Computed values

PBE+D3 predicts that the (010) surface of SiSn (space group Imm2) (8.4 Å film, hydrogen-capped) has a calculated Eg (direct) of 0.299 eV. DFT-r2SCAN predicts that an In dopant on a Sn site in Pb3 S4 Sn1 (space group #123) (sublattice concentration 1/4) has a ΔE_sub of 0.00 eV. DFT (LDA) gives the CsCl-type cobalt monosilicide (110) surface (t_film = 7.8 Å) a DOS near EF (about ±0.2 eV) of 0.757 states/eV per atom and a highest spin magnetic moment among all atomic sites of 0.002 μB. DFT (LDA) gives a Sn dopant on an Al site in scandium aluminate (space group #161) (sublattice concentration 1/8) an a of 5.105 angstrom, a c of 13.12 angstrom, a mean dopant–neighbour distance over the 6 closest atoms of 2.135 angstrom and a relative change in volume per atom of 3.879 %. DFT-PBE gives Hf3 O8 Sn1 (space group #71) (remark: doubtful: it includes the strain energy of another functional's geometry) a ΔEf of -3.03 eV/atom. DFT-PBEsol predicts that a P dopant on a C site in C1 Si7 (space group #38) (sublattice concentration 1/4) has an a of 3.711 angstrom, a b-axis lattice constant of 7.402 angstrom, a c of 10.40 angstrom, a mean dopant–neighbour distance over the 4 closest atoms of 2.404 angstrom and a relative change in volume per atom of 3.192 %. DFT-PBE gives a thin (110)-oriented layer of aluminum phosphide (ca. 12 Å thick, outermost phosphorus exchanged for nitrogen) an ionisation energy of 4.80 eV. SevenNet-l3i5 (machine-learned potential) gives a neutral Lu vacancy in LuGaO3 (space group C2/m) (30-atom cell, from the pure elements) an E_f of 13.72 eV. r2SCAN+D4 predicts that Bi1 Sb1 Te3 (space group #10) has a hole effective mass (harmonic mean over directions) of 0.053 m_0. As measured, Bi1 Sb1 Te3 (R-3m) has a hole mass of 0.14 m_e (single crystal, cyclotron mass, p-type metallic sample, Shubnikov-de Haas oscillations). DFT-PBE gives the Fe2 Ni3 (001) surface (space group #71) (t_film = 12.6 Å) a calculated Eg of 0.00 eV. r2SCAN+D3(BJ) predicts that a 2D slab of Mo1 S6 W2 (space group #8) (2-layer stack) (remark: doubtful) has an ionisation energy of 5.56 eV. DFT-PBEsol predicts that the chalcopyrite In0.5Ga0.5P (110) surface (t_film = 8.0 Å) has a surface energy σ of 0.76 J/m2. PBE+D3(BJ) predicts that Mo1 S2 Se2 W1 (space group #8) has an average layer-to-layer distance of 6.229 angstrom. DFT-r2SCAN predicts that the chromium diantimonide (001) surface (space group #58) (t_film = 4.7 Å) (remark: not the ground state; doubtful: it includes the strain energy of another functional's geometry) has a surface energy σ of 0.56 J/m2. DFT-PBEsol predicts that PtNi2 (space group P2/m) has a cell volume per atom of 12.1 Å³ per atom. PBE+D3(BJ) predicts that the Be2 Cd2 Hg1 Te5 (11-20) surface (space group #160) (t_film = 4.3 Å) has an electron affinity of 2.83 eV. optB88-vdW gives a 2D slab of rhombohedral germanium selenide (2-layer stack) (remark: doubtful) an ionisation energy of 5.64 eV. Experiment gives GeSe (orthorhombic (GeS-type, Pnma)) an ionisation energy of 5.47 eV (photoemission). DFT-PBEsol predicts that Hf1 N4 Sc3 (space group #221) has a mass per unit volume of 6.881 g/cm^3, a mean nearest-neighbour (NN) spacing of 2.234 angstrom, an a of 4.467 angstrom, an average distance between Hf and its 6 nearest neighbours of 2.234 angstrom and an average distance between Sc and its 6 nearest neighbours of 2.234 angstrom. DFT-PBE gives the (101) surface of ε-TiH2 (space group I4/mmm) (10.2 Å film) a surface energy σ of 1.28 J/m2. DFT-PBEsol predicts that the ordered Hf0.5Ti0.5B (100) surface (space group #31) (t_film = 7.8 Å) has a surface energy σ of 3.20 J/m2. DFT-r2SCAN gives the Al1 Cu1 Ni1 (010) surface (space group #8) (t_film = 5.5 Å) a DOS near EF (about ±0.2 eV) of 0.496 states/eV per atom. DFT-r2SCAN predicts that the ordered Mg0.5Cd0.5S (11-20) surface (space group #160) (t_film = 8.1 Å) has an ionisation energy of 6.54 eV. DFT-PBE predicts that Mg substituting for Ti in TiPtNiAl3 (space group Amm2) (25% Mg) has a DOS near EF (about ±0.4 eV) of 0.518 states/eV per atom. DFT-r2SCAN gives the Co1 Pd1 Si2 (001) surface (space group #4) (t_film = 13.8 Å) an E_vac − EF of 4.91 eV.